{"compound": "Pb2MgS2Se", "space_group": "#164", "method": "PET-OMAD-S (machine-learned potential)", "remark": "without LO-TO splitting", "top zone-centre optical mode [cm⁻¹]": 242}
{"compound": "Heusler HfPd2Al", "space_group": "#225", "method": "PET-OMAD-S (machine-learned potential)", "remark": "without LO-TO splitting", "top zone-centre optical mode [cm⁻¹]": 239}
{"compound": "CdIn2S4", "space_group": "#227", "method": "PBEsol", "remark": "without LO-TO splitting", "top zone-centre optical mode [cm⁻¹]": 351, "experiment": "highest zone-centre phonon = 366 cm⁻¹ (spinel, single crystal, Raman, A1g mode)"}
{"compound": "wurtzite BP", "method": "PBEsol", "remark": "without LO-TO splitting", "top zone-centre optical mode [cm⁻¹]": 808, "experiment": "BP (zinc blende, F-43m): highest zone-centre phonon = 794 cm⁻¹ (300 K, Raman scattering)"}
{"compound": "VTaSi2", "space_group": "#187", "method": "MACE-MPA-0 (machine-learned potential)", "remark": "without LO-TO splitting", "top zone-centre optical mode [cm⁻¹]": 469}
{"compound": "beta-cristobalite SiO2", "space_group": "#122", "method": "PET-OMAD-S (machine-learned potential)", "remark": "without LO-TO splitting", "top zone-centre optical mode [cm⁻¹]": 1091, "experiment": "SiO2 (rutile (stishovite), P42/mnm): highest zone-centre phonon = 967 cm⁻¹ (Raman scattering)"}
{"compound": "RuIr", "space_group": "P4/mmm", "system": "on the lattice of NbIr", "method": "PET-OMAD-S (machine-learned potential)", "remark": "without LO-TO splitting", "top zone-centre optical mode [cm⁻¹]": 114}
{"compound": "BaHgO2", "space_group": "#166", "method": "PET-OMAD-S (machine-learned potential)", "remark": "without LO-TO splitting", "top zone-centre optical mode [cm⁻¹]": 635}
{"compound": "MgAl2O4 spinel", "system": "(001)-plane biaxial strain: -3%", "method": "PBEsol", "remark": "without LO-TO splitting", "top zone-centre optical mode [cm⁻¹]": 768, "experiment": "unstrained MgAl2O4 (cubic spinel, Fd-3m): highest zone-centre phonon = 782 cm⁻¹ (single crystal, Raman spectroscopy)"}
{"compound": "Na2HgO2", "space_group": "#139", "system": "under 2.5 GPa pressure", "method": "PBEsol", "remark": "without LO-TO splitting", "top zone-centre optical mode [cm⁻¹]": 634}
{"compound": "ZrOs", "space_group": "Pm-3m", "method": "PBEsol", "remark": "without LO-TO splitting", "top zone-centre optical mode [cm⁻¹]": 187}
{"compound": "LiBaSb", "space_group": "#194", "method": "PBEsol", "remark": "without LO-TO splitting", "top zone-centre optical mode [cm⁻¹]": 334}